DFT results

* AgIn₃Sb₂Te₂(010) slab (space group Cmm2): r²SCAN+rVV10 surface formation energy 0.4 J m⁻²
* HoCuSeS (space group P3m1), (10-12) surface: r²SCAN+rVV10 (remark: 4f levels left out) χ (semilocal DFT) 3.40 eV, E_vac − E_VBM (semilocal DFT) 4.84 eV
* O₁₆TaZr₇ (space group P1): r2SCAN meta-GGA magnetic moment per atom 0.0 μ_B/atom
* CoFe₆Ge (space group R3̄m): r2SCAN meta-GGA max. atomic moment 2.86 μB, μ_0M_s 2.12 T, absolute value of the spin polarization at EF 22 %, energy of the lowest non-ferromagnetic order relative to the ferromagnetic state 161 meV per magnetic atom
* FeNbTe₃ (space group P2₁/m): HSE06 hybrid DFT computed smallest valence-to-conduction band separation at the same k-point 0.46 eV
* CaCo₃O₁₂V₄ (space group P1): r²SCAN+U bulk elastic modulus 212 GPa
* Cd₃Se₄TeZn₂ (space group Imm2): DD-RSH-CAM with spin-orbit coupling offset of the lowest direct gap above the band gap calculated with DD-RSH-CAM 0.00 eV
* ScSiW (space group P6̄2m): r2SCAN meta-GGA (remark: the magnetic order is undecided) max. atomic moment 0.34 μB, μ_0M_s 0.13 T, absolute value of the spin polarization at EF 30 %, energy of the lowest non-ferromagnetic order relative to the ferromagnetic state 1 meV per magnetic atom
* N₅Zr₈ (space group P4̄m2), dilute Bi dopant: r2SCAN meta-GGA solution enthalpy ΔH_sol of bismuth 3.10 eV, ΔH_sol(Bi) at saturation 3.89 eV, volume change per Bi solute atom 7.2 Å^3
* BK₂NaP₂ (space group C2/m): derived from HSE06, and from the study of doping limits (r²SCAN, against HSE06's band edges) energy difference between the n-type and p-type doping limits 1.89 eV
* langasite Ba₃Fe₃NbO₁₄Si₂: HSE06 (on a learned potential's structures, which DFT didn't relax again where its forces were small, with any size correction from that potential's own relaxations, and in HSE06's lattice) (remark: here with no correction for the supercell's size) HSE06 diffusion barrier for interstitial copper along the most favourable path 0.25 eV
* LuCoGa (space group Pnma): r²SCAN+rVV10 theoretical density 10.00 g cm⁻³, energy relative to the most stable decomposition products 9 meV atom⁻¹, cohesive energy 4.68 eV/atom, DOS at the Fermi level 0.64 per eV per atom
* TiNi4P2 (space group P42/mnm): r2SCAN meta-GGA theoretical density 7.09 g cm⁻³, energy relative to the most stable decomposition products 15 meV atom⁻¹, cohesive energy 5.02 eV/atom, DOS at the Fermi level 0.73 per eV per atom
* AuIn₄Pt₂(101̄1) slab (space group R3̄m): RPBE DFT-RPBE adsorption energy E_ads of H 0.05 eV
* YNiGe2 (space group Cmcm): DFT (PBEsol) bulk elastic modulus 112 GPa
* F₁₂H₁₂HfO₄Pt (space group P1̄): r²SCAN+rVV10 volume per atom 10 Å³/atom
* vanadium pentoxide (space group Pnma): r²SCAN+rVV10 modulus of rigidity 36 GPa, E-modulus 88 GPa
* BNi₅Si(102) slab (space group P4/nbm), NSP calculation: r2SCAN meta-GGA vacuum work function 4.7 eV
* Ag₂GeTe₃ (space group Cc), NSP calculation: r2SCAN meta-GGA formation enthalpy -0.1 eV/atom
* BaTa6O16 (space group Amm2), K on Ba's site: r²SCAN, against HSE06's band edges acceptor level position above Ev 0.48 eV, trap depth of the deepest defect level, relative to the nearest band edge 0.48 eV
* MnO₆Pb₂Te (space group C2/m): r²SCAN+U formation enthalpy -1.5 eV/atom
* La₅Sb₃ (space group P6₃/mcm), compare: mixture: RPBE against the same mixture relaxed again energy above the competing-phase mixture (RPBE) -3 meV atom⁻¹
* InSbTe3 (space group P21/m): r²SCAN+rVV10 computed E_gap 0.2 eV
* La2MgRuO6 (space group R-3): HSE06 hybrid DFT computed smallest valence-to-conduction band separation at the same k-point 2.09 eV
* Pd13Al2 (space group C2/m), (201) surface: r2SCAN meta-GGA surface formation energy 1.5 J m⁻²
* FeSbTe (space group P2₁/c): r²SCAN+rVV10 volume per atom 20 Å³/atom
* YWN3 (space group C2/c): an optimally tuned hybrid (PBE-based) tuned short-range Hartree–Fock exchange fraction 15.4 %, spread of the WF selected for tuning 1.91 Å²
* monoclinic strontium metaniobate: HSE06 with spin-orbit coupling where it matters, over all directions me* 1.93 m0
* ThGe (space group Fm-3m): r²SCAN+rVV10 volume per atom 28 Å³/atom; vs experimental value: volume 27.63 Å³/atom (diffraction)
* BeCuGaSe₃ (space group C222₁): HSE06 hybrid DFT computed E_gap 2.1 eV
* Cu₄Si₂Zr₃ (space group P6̄2m): r2SCAN meta-GGA volume per atom 15 Å³/atom; vs experimental value: volume 15.55 Å³/atom (diffraction)
* Ge₂Pt₃ (space group Cmcm): DFT (PBEsol) bulk elastic modulus 192 GPa